According to r2SCAN+rVV10, Pb2Cd2As3P (C2) has a volume per atom of 28.8 Å³ per atom.
At the r²SCAN level, tetragonal Fe3B(310) (I-4) shows a surface formation energy of 2.61 J m⁻².
According to r2SCAN+rVV10, Er2SrO4 (Pnma) (remark: 4f moments left out) has a net magnetization of 0.00 μB/atom.
At the the study of adsorption in HSE06+D4 (starting from r2SCAN's structures) level, the (110) surface of Ti2MoIr (Fm-3m) shows an adsorption energy ΔE_H calculated with HSE06+D4 of -1.41 eV.
At the r2SCAN+rVV10 level, MgAg2GeO4(102) (I-4) shows a VBM depth below vacuum (semi-local functional) of 6.32 eV and a semilocal EA of 5.56 eV.
As measured, TaON (P21/c) has a smallest direct gap of 2.67 eV (powder, optical). At the HSE level, β-TaON (P2_1/c) shows a calculated Eg^dir of 3.40 eV, a crystal density of 11.01 g/cm^3 and an energy relative to the most stable decomposition products of -38 meV atom⁻¹.
According to r²SCAN, Al3SrSi (I4mm) has a net magnetization of 0.00 μB/atom.
In the lab, ZnSr2TeO6 (C2/m) shows a band gap of 4.14 eV (powder, 298 K, diffuse reflectance). At the HSE level, ZnSr2TeO6 (P2_1/c) shows a calculated Eg^dir of 3.64 eV, a crystal density of 6.12 g/cm^3 and an energy relative to the most stable decomposition products of 23 meV atom⁻¹.
In the lab, SnIn4Se4 (Pa-3) shows a band gap of 1.6 eV (powder, diffuse reflectance UV-visible spectroscopy). According to HSE, SnIn4Se4 (Pa-3) has a calculated band gap of 1.72 eV.
In the lab, TaS2 (P63/mmc) shows a volume of 19.18 Å³/atom (diffraction). At the r2SCAN+rVV10 level, 2H-TaS2 shows a volume per atom of 19.5 Å³ per atom.
According to HSE, Rh15Co8NiS32 (C2/m) has a calculated band gap of 0.52 eV.
According to r²SCAN, Ru4Ba7O15Br2 (R-3m) has a formation enthalpy of -2.25 eV atom⁻¹.